Computed values

Task: estimate the r2SCAN+rVV10 result for Al$_{5}$GaInP$_{7}$ (R3m) (+2% biaxial strain in the (0001) plane, other dimensions held).
Answer: m$_{e}$* 0.35 mₑ

Task: estimate the r²SCAN result for CuAuPd$_{6}$ (P4/mmm) (remark: doubtful).
Answer: D(E) averaged from about 0.2 eV below to about 0.2 eV above E$_{F}$ 0.974 states/eV per atom

Task: estimate the r²SCAN result for TiIrCu4 (F-43m) (+2.4% biaxial strain in the (001) plane, other dimensions held).
Answer: average nearest-neighbor distance 2.520 Å, d$_{min}$(Cu–first shell) 2.388 Å and longest center-to-vertex distance in the Cu coordination polyhedron 2.422 Å

Task: estimate the r2SCAN+D3(BJ) result for C$_{6}$H$_{12}$N$_{3}$OP (R3m).
Answer: mean atomic volume 7.7 A^3/atom
As measured, it has a volume of 7.89 Å³/atom (diffraction).

Task: estimate the DFT-LDA result for BiFeCu (P4/nmm).
Answer: computed VBM–CBM gap 0.00 eV

Q: What does WC give for SrHOF (P6$_{3}$mc) (+1.5% shear strain between [1-100] and [11-20])?
A: The m$_{e}$* is 0.48 mₑ.

Q: What does PBEsol+DMFT give for C$_{4}$Cl$_{3}$CoO$_{4}$Si (R3)?
A: The largest paramagnetic-state d-shell local moment at long times is 0.000 μB and the largest equal-time local magnetic moment of any d shell is 1.281 μB.

Task: estimate the TASK result for Al$_{6}$N$_{5}$As (R3) (-1% biaxial strain in the (0001) plane).
Answer: harmonic average of the effective mass of holes over crystal directions 0.831 mₑ

Q: What does MACE-MPA-0 (machine-learned potential) give for NiPtMo$_{4}$ (P2/m)?
A: The mean atomic volume is 14.9 A^3/atom.

Task: estimate the BEEF-vdW result for Mo$_{2}$W$_{3}$Nb$_{3}$ (Cmm2).
Answer: D(E) averaged from about 0.2 eV below to about 0.2 eV above E$_{F}$ 0.583 states/eV per atom

Q: What does rSCAN give for AlPSiS (P3m1) (remark: doubtful: it includes the strain energy of another functional's geometry)?
A: The formation energy is -0.62 eV/atom.

Q: What does SevenNet-0 (machine-learned potential) give for Ru$_{2}$Ir$_{3}$Cr (Amm2) (-1% uniaxial strain along [010])?
A: The mean atomic volume is 13.8 A^3/atom.

Q: What does HSE12 give for FeMnNi$_{2}$ (Pmm2) (remark: doubtful: it includes the strain energy of another functional's geometry)?
A: The total energy with respect to the Pmmm-ordered phase is 56.74 meV atom⁻¹.

Q: What does GGA-PBEsol give for VTi$_{2}$ScO$_{6}$ (R3) (R3 order with 25% unlike pairs)?
A: The D(E) averaged from about 0.4 eV below to about 0.4 eV above E$_{F}$ is 0.482 states/eV per atom, the spin polarization P close to the Fermi level is -5.76 % and the largest local spin magnetic moment μ$_{spin}$ is 1.881 μB.

Q: What does GGA-PBEsol give for Al$_{7}$As$_{3}$Bi$_{4}$ (R3m)?
A: The mean atomic volume is 27.9 A^3/atom.

Task: estimate the GGA-PBEsol result for CuSnGeO5 (C2/c).
Answer: total magnetic moment per atom 0.12 μB/atom

Task: estimate the DFT-LDA result for InLiCs$_{2}$Cl$_{6}$ (Fm$\bar{3}$m) (remark: doubtful: it includes the strain energy of another functional's geometry).
Answer: formation energy -1.87 eV/atom

Q: What does r²SCAN give for CoIr$_{8}$ (I4/mmm)?
A: The bulk modulus B is 366 GPa.

Q: What does GGA-PBEsol give for Zn$_{6}$Fe (Fm$\bar{3}$m)?
A: The bulk modulus B is 109 GPa.

Q: What does WC give for Be$_{2}$C (Fm$\bar{3}$m)?
A: The mean atomic volume is 6.8 A^3/atom.
As measured, it has a volume of 6.77 Å³/atom (diffraction).

Task: estimate the rVV10 result for C9H3I2NO2S (C2/c).
Answer: lowest Γ-point phonon frequency excluding acoustic modes (imaginary reported as negative) 24.77 cm^-1

Q: What does GGA-PBEsol give for cubic Laves phase Co$_{2}$Sc?
A: The formation energy is -0.37 eV/atom.
Experiment gives it a formation enthalpy of -97.5 kJ/mol, or -0.337 eV per atom (give or take 0.022, by direct synthesis calorimetry).

Task: estimate the rev-vdW-DF2 result for TaBiSe$_{4}$ (C2/m) (on the lattice of BiTaS4).
Answer: D(E) averaged from about 0.2 eV below to about 0.2 eV above E$_{F}$ 0.211 states/eV per atom

Task: estimate the MN15-L result for ordered Zr$_{0.5}$Ti$_{1.5}$B (P$\bar{1}$).
Answer: D(E) averaged from about 0.4 eV below to about 0.4 eV above E$_{F}$ 0.640 states/eV per atom